{"formula": "MnSO4", "sg": "Cmcm", "xc": "r2SCAN+U", "shear modulus [GPa]": 37, "Young's modulus [GPa]": 94}
{"formula": "Rb3VS4", "sg": "I-43m", "xc": "r2SCAN+rVV10", "volume [Å³/atom]": 30.4, "observed": "Rb3VS4 (Pnma): volume 29.94 Å³/atom (153 K, diffraction)"}
{"formula": "MnFeF5", "sg": "Pmma", "case": "(101) face", "xc": "r2SCAN+U", "ionization potential [eV]": 6.80}
{"formula": "Y4Co3Ni", "sg": "Cc", "xc": "r2SCAN", "remark": "the magnetic order is undecided", "magnetic moment [μB/atom]": 0.11}